1. tetragonal MnAuZn6 [#123], ferromagnetic order: vdW-DF-cx magnetic moment 0.36 μB/atom
2. tetragonal MnSn2 (manganese distannide) [#139]: PBEsol+SOC (remark: not the ground state) magnetic moment 1.11 μB/atom
3. monoclinic SnReSe4 [#10]: rev-vdW-DF2 magnetic moment 0.14 μB/atom
4. cubic Mo2AuSe4 [#227], keeping the Cr2AuSe4 lattice: HSE03 magnetic moment 0.71 μB/atom
5. rhombohedral TiNbMo2O6 [#146]: HSE06 hybrid DFT magnetic moment 0.30 μB/atom
6. tetragonal Rb2NiCl5 [#107]: HISS magnetic moment 0.12 μB/atom
7. rhombohedral TiAlO3 [#148], ε_biax = +1.5% in the (0001) plane, all other strains zero: r2SCAN meta-GGA magnetic moment 0.20 μB/atom
8. trigonal PtCo4Ni3 [#156]: HSE06 hybrid DFT magnetic moment 1.38 μB/atom
9. tetragonal Y2CoNi4Si3 [#115], uniaxial strain ε = +1% along [100]: r2SCAN meta-GGA magnetic moment 0.24 μB/atom
10. BaLaFeTaO6 [I-4]: MS2 magnetic moment 0.40 μB/atom
11. trigonal NaBaVF6 [#149], under biaxial strain of +0.5% in the (0001) plane: TASK magnetic moment 0.22 μB/atom
12. W3VCrN5 [R3m]: HSE06 hybrid DFT (remark: not the ground state) magnetic moment 0.48 μB/atom
13. L12-ordered Fe3Pt, under biaxial strain of +1% in the (111) plane: r²SCAN+SOC magnetic moment 2.33 μB/atom; vs observed: unstrained Fe0.75Pt0.25 (Pm-3m): saturation moment per atom 2.15 μB
14. trigonal Nb2MoReTe8 [#156]: DFT-LDA magnetic moment 0.00 μB/atom
15. BaMn4O7 [P63/m]: r2SCAN meta-GGA (remark: not the ground state) magnetic moment 1.33 μB/atom
16. rhombohedral CsIrF6 [#166], uniaxial strain ε = +0.75% along [0001]: DFT (PBEsol) magnetic moment 0.25 μB/atom
17. tetragonal MnNi3Pt [#107]: r2SCAN meta-GGA (remark: not the ground state) magnetic moment 1.30 μB/atom
18. VHfTaS6 [R-3], R-3 order with 100% unlike pairs: r²SCAN+D3(BJ) magnetic moment 0.22 μB/atom
19. orthorhombic Mn4Pt2LiCu [#21]: BEEF-vdW magnetic moment 0.02 μB/atom
20. tetragonal BaVNiP2 [#119], under biaxial strain of -1% in the (001) plane: DFT (PBEsol) magnetic moment 0.19 μB/atom
21. trigonal Rh5Co7 [#156]: r2SCAN meta-GGA magnetic moment 1.41 μB/atom
22. rhombohedral RuCo3Ni3 [#160], under biaxial strain of +2.25% in the (0001) plane: DFT (PBEsol) magnetic moment 0.90 μB/atom
23. tetragonal NdRu2AsP [#107], keeping the LaRu2AsP lattice: r2SCAN meta-GGA magnetic moment 0.71 μB/atom
24. Co7Ni2 [P-31m]: HSE06 hybrid DFT magnetic moment 1.77 μB/atom